Computed values

## W$_2$Co$_2$CuAl$_3$ (Pmmm), +1.5% biaxial strain parallel to (100), zero out-of-plane strain
DFT-PBE results
density of states N(E) averaged over approximately E$_F$ ± 0.2 eV: 0.826 states/eV per atom
elastic strain energy: 6.949 meV/atom
mean biaxial stress (tension positive): 5.346 GPa

## Mo$_2$SeS$_3$, nanosheet, biaxial in-plane strain ε = +1.6%
DFT-PBE results
IP: 5.7 eV

## ZrVN2 (P-6m2)
PET-OMat-S (machine-learned potential) results
remark: without LO-TO splitting
top zone-centre optical mode: 665 cm^-1

## Pb$_2$TiZrO$_6$ (P4/mmm)
SevenNet-l3i5+D3(BJ) (machine-learned potential) results
remark: without LO-TO splitting
top zone-centre optical mode: 742 cm^-1

## CuGaSSe (Pmm2)
DFT-PBEsol results
Debye temperature from elastic constants: 312.2 K

## ScHf$_2$Nb (Pmm2)
DFT-PBEsol results
density of states N(E) averaged over approximately E$_F$ ± 0.2 eV: 0.934 states/eV per atom
average Fermi velocity: 2.915 10⁵ m/s

## TiMoRu$_3$Co$_3$ (P-4m2)
DFT-PBEsol results
density of states N(E) averaged over approximately E$_F$ ± 0.2 eV: 1.037 states/eV per atom

## CoFe (P-6m2)
DFT-PBEsol results
remark: doubtful: a missing or small moment may come from starting with too little spin, or none
volume: 10 Å^3/atom
experimental value: CoFe (Pm-3m): volume 11.66 Å³/atom (diffraction)

## 6H-barium titanate
DFT-PBEsol results
computed VBM–CBM gap: 1.7 eV
experimental value: BaTiO3 (perovskite, P4mm): band gap 3.22 eV

## TiVN$_2$ (P-6m2), P = 4 GPa
DFT (LDA) results
computed VBM–CBM gap: 0.0 eV

## h-boron nitride (P6$_3$/mmc), ε$_{biax}$ = +1.2% in the (0001) plane
rev-vdW-DF2 results
strain perpendicular to the (0001) plane: 0.200 %

## ScGaAlN$_3$ (I4mm)
MS2 results
computed VBM–CBM gap: 1.2 eV

## CSi9 (I-4)
DFT-PBE results
volume: 18 Å^3/atom

## Heusler LiAg$_2$Sn (Fm-3m)
DFT-PBE results
remark: without LO-TO splitting
top zone-centre optical mode: 262 cm^-1

## SnGe (P6$_3$mc), P = 4.5 GPa
DFT-PBEsol results
remark: doubtful: it includes the strain energy of another functional's geometry
relative enthalpy ΔH (vs. zincblende): 15.80 meV/atom

## ZnMnF$_4$ (P4/mmm)
DFT-PBE results
crystallographic density D$_x$: 4.756 g/cm^3
mean distance to the closest neighbouring atom: 2.223 Å
cell length a: 3.642 Å
lattice parameter c: 5.167 Å
⟨d$_{NN}$⟩ (Zn site, 8-fold coordination): 2.217 Å

## YScAl$_2$O$_6$ (P-3m1), +1% biaxial strain parallel to (10-10), zero out-of-plane strain
DFT-PBE results
mean distance to the closest neighbouring atom: 1.950 Å
d$_{min}$(Al–first shell): 1.862 Å
maximum distance from Al to its first-shell neighbors: 1.952 Å

## CuPt-ordered GaAlAs$_2$, ε$_{biax}$ = -1% in the (0001) plane
PBE+D3(BJ) results
elastic strain energy: 2.264 meV/atom
mean biaxial stress (tension positive): -1.620 GPa

## SnSiC$_2$ (P-4m2), under uniaxial strain of +0.8% in the [100] direction
DFT-HSE06 results
computed E$_g$ (direct): 2.670 eV

## L10 NiFe, ε$_{biax}$ = -0.5% in the (001) plane
EAM (force field) results
elastic strain energy: 0.219 meV/atom
mean biaxial stress (tension positive): -0.634 GPa

## Ca$_2$TeSeO$_6$ (Pm)
DFT-r2SCAN results
computed E$_g$ (direct): 2.154 eV

## Cd3ZnS3Se (R3m)
DFT-HSE06 results
computed E$_g$ (direct): 2.171 eV

## Cd$_2$SSe (P-4m2)
GW (G0W0@LDA) results
computed E$_g$ (direct): 1.438 eV

## Sr2MnPtO6 (P4/mmm)
DFT (LDA) results
density of states N(E) averaged over approximately E$_F$ ± 0.2 eV: 0.610 states/eV per atom
spin polarization near E$_F$: 24.84 %